DFT results

cubic NiHg [Pm-3m], compare: mixture by PBEsol => V0 (PBEsol) 14.74 Å³ per atom, PBEsol formation energy 0.118 eV atom⁻¹ [lab value: NiHg (P4/mmm): volume = 13.98 Å³/atom (diffraction)]